According to DFT (r2SCAN), Cs3As2Cl9 [P-3m1] has an atomic volume of 30.8 Å³ per atom.

At the DFT (PBEsol) level, rock-salt strontium sulfide [Fm3̄m] (-0.8% uniaxial strain along [111]) shows an atomic volume of 26.5 Å³ per atom. In experiments on unstrained SrS (Fm-3m), the volume is 27.27 Å³/atom (diffraction).